First-principles data

YPd [Cmcm]; r²SCAN; lowest optical-branch frequency at the BZ center (negative for an imaginary mode) 91.77 1/cm
Ba2AuIn3 [Cm]; HSE; V/N 31.3 Å3/atom
Ti2Ga [Immm]; GGA-PBEsol; V/N 15.7 Å3/atom [measured: Ti2Ga (P63/mmc): volume 16.15 Å³/atom (diffraction)]
Cs2ZnSiTe4 [I-42m]; PET-OMat-S (machine-learned potential); E_form -0.62 eV atom⁻¹
TiCrC2 [R3m]; GGA-PBEsol (remark: without LO-TO splitting); maximum zone-center phonon frequency (no LO-TO splitting) 735 1/cm
CdInGaSe2Te2 [C2]; r2SCAN+SOC; V/N 31.5 Å3/atom
SrLaAg2Ge2 [P-3m1]; HISS+SOC; calculated Eg 0.00 eV
KCdBiCl6 [P312]; GGA-PBEsol (remark: doubtful); directionally averaged hole effective mass (harmonic mean) 5.833 m_e